PtRhIn₂ (P4/mmm, tetragonal) was studied in DFT-r2SCAN, where its V/N equals 17.0 Å³/atom.
Experiment gives Bi2Se3 (R-3m) a volume of 28.38 Å³/atom (diffraction). Within HSE06+D3(BJ), rhombohedral Bi2Se3 (R-3m) is found to have a V/N of 27.3 Å³/atom.
LaFeF₆ (Fm3̄m, cubic) (ε_biax = +0.8% in the (110) plane) was studied in DFT-PBEsol, where its V/N equals 19.4 Å³/atom.
Within PET-OMat-S (machine-learned potential), Ti₂Si (I4/mcm, tetragonal) is found to have a V/N of 15.6 Å³/atom.
FrBrCl (C2/m, monoclinic) was studied in PET-MAD-S 1.6+D3(BJ) (machine-learned potential), where its V/N equals 39.5 Å³/atom.
Ba3Ti2O6 (I4/mmm) was studied in MACE-MPA-0 (machine-learned potential), where its V/N equals 16.6 Å³/atom.
ZnCuP2O7 (P1) was studied in DFT-r2SCAN, where its V/N equals 11.0 Å³/atom.
K6B2SbAsP2 (P1) was studied in DFT-PBEsol, where its V/N equals 30.6 Å³/atom.
WMo₂Se₂Te₄ (P3m1, trigonal) (ε_biax = +1% in the (0001) plane) was studied in optB88-vdW, where its V/N equals 26.3 Å³/atom.
Within PET-OMAD-S (machine-learned potential), KLuO₂ (P6₃/mmc, hexagonal) is found to have a V/N of 14.7 Å³/atom.
Within MS1, ZrTi2Si6 (C222) is found to have a V/N of 15.0 Å³/atom.
Within Stillinger-Weber (force field), ordered CdS₀.₅Se₀.₅ (Pmn2₁, orthorhombic) is found to have a V/N of 26.2 Å³/atom.
As measured, ZnS (F-43m) has a volume of 19.78 Å³/atom (diffraction). zinc-blende ZnS (F4̄3m, cubic) was studied in DFT-PBEsol, where its V/N equals 19.2 Å³/atom.
Ca4AsTe2Cl (I4/mmm) was studied in vdW-DF, where its V/N equals 31.6 Å³/atom.
GeC (R3̄m, rhombohedral) (ε_biax = -1% in the (0001) plane) was studied in DFT-r2SCAN, where its V/N equals 12.1 Å³/atom.
As measured, NaSbS2 (P-1) has a volume of 23.95 Å³/atom (diffraction). Within DFT-PBEsol, NaSbS₂ (Pm, monoclinic) is found to have a V/N of 23.0 Å³/atom.
Ba₂Se₃ (P1̄, triclinic) was studied in DFT-PBEsol, where its V/N equals 32.7 Å³/atom.
TlSe-type In₀.₅Ga₀.₅Te was studied in DFT (LDA), where its V/N equals 27.6 Å³/atom.
Within r2SCAN+SOC, ordered Ta₀.₅Nb₀.₅Pt₄ (P4/m, tetragonal) is found to have a V/N of 15.6 Å³/atom.
NiLi₇ (Fm3̄m, cubic) was studied in DFT-r2SCAN, where its V/N equals 16.3 Å³/atom.
K₅PS (P4/mmm, tetragonal) was studied in SOGGA, where its V/N equals 31.3 Å³/atom.
Within SevenNet-l3i5 (machine-learned potential), WGe₂ (I4/mmm, tetragonal) (ε_biax = +2% in the (001) plane) is found to have a V/N of 15.9 Å³/atom.
Within CHGNet 0.3.0 (machine-learned potential), La₂FeZnO₆ (R3̄, rhombohedral) is found to have a V/N of 12.4 Å³/atom.
Within CHGNet 0.3.0 (machine-learned potential), MgZnTe2 (Pmc21) (-2.4% biaxial strain in the (100) plane) is found to have a V/N of 31.4 Å³/atom.